First-principles data

NiPt<sub>5</sub>Fe<sub>2</sub> (space group I4/mmm, #139) / PET-OMat-S (machine-learned potential) (remark: without LO-TO splitting) / highest zone-center phonon: 216 cm⁻¹
CO2 (space group Pnma), at 2 GPa / HSE06+D3 (remark: without LO-TO splitting) / highest zone-center phonon: 2491 cm⁻¹; vs observed: CO2 (alpha-CO2 (cubic), Pa-3): highest zone-centre phonon 2344 cm⁻¹ (film, 65 K, infrared transmission spectroscopy)
InBiTa2O8 (space group P-1), -1.6% biaxial strain in the (001) plane / DFT (r2SCAN) (remark: without LO-TO splitting) / highest zone-center phonon: 871 cm⁻¹
KHS (potassium hydrosulfide) (space group P2<sub>1</sub>/m, #11), biaxially strained by +2.4% in the (001) plane, cell otherwise fixed / DFT-PBEsol (remark: without LO-TO splitting) / highest zone-center phonon: 2554 cm⁻¹
RbLiZnS<sub>2</sub> (space group C2/c, #15) / DFT (r2SCAN) (remark: without LO-TO splitting) / highest zone-center phonon: 365 cm⁻¹
Nb<sub>2</sub>MoAu (space group Fm-3m, #225) / BEEF-vdW (remark: without LO-TO splitting) / highest zone-center phonon: 195 cm⁻¹
Sn2AlNbO6 (space group Pmm2) / MACE-MPA-0 (machine-learned potential) (remark: without LO-TO splitting) / highest zone-center phonon: 784 cm⁻¹
GaAlB<sub>2</sub>N<sub>4</sub> (space group Pm, #6) / SevenNet-0 (machine-learned potential) (remark: without LO-TO splitting) / highest zone-center phonon: 949 cm⁻¹
ScBrI<sub>2</sub> (space group Cm, #8) / PET-OMAD-S+D3(BJ) (machine-learned potential) (remark: without LO-TO splitting) / highest zone-center phonon: 334 cm⁻¹
In<sub>2</sub>BiSbS<sub>6</sub> (space group Pmn2<sub>1</sub>, #31) / DFT (r2SCAN) (remark: without LO-TO splitting) / highest zone-center phonon: 323 cm⁻¹
NiZrF<sub>6</sub> (space group Fm-3m, #225), biaxially strained by -0.75% in the (001) plane / hybrid DFT (HSE06) (remark: without LO-TO splitting) / highest zone-center phonon: 682 cm⁻¹
GeS<sub>2</sub> (germanium disulfide) (space group I-42d, #122), biaxially strained by +2.4% in the (110) plane / rev-vdW-DF2 (remark: doubtful: it relaxed to a cell whose proportions differ from the given one's by over 8%; without LO-TO splitting) / highest zone-center phonon: 373 cm⁻¹
Y<sub>2</sub>Sc<sub>2</sub>AlN<sub>5</sub> (space group R3m, #160), uniaxially strained by +1% along [1-100] / DFT-PBEsol (remark: without LO-TO splitting) / highest zone-center phonon: 636 cm⁻¹
Ga<sub>2</sub>AlPAs<sub>2</sub> (space group P3m1, #156), biaxially strained by +1.5% in the (0001) plane / DFT (r2SCAN) (remark: without LO-TO splitting) / highest zone-center phonon: 399 cm⁻¹
Ga<sub>3</sub>Al<sub>2</sub>N<sub>4</sub>P (space group Cm, #8), biaxially strained by -1% in the (010) plane / DFT-PBEsol (remark: without LO-TO splitting) / highest zone-center phonon: 695 cm⁻¹
Ti<sub>2</sub>N (dititanium nitride) (space group P-3m1, #164), lattice fixed to that of Hf<sub>2</sub>N / hybrid DFT (HSE06) (remark: without LO-TO splitting) / highest zone-center phonon: 439 cm⁻¹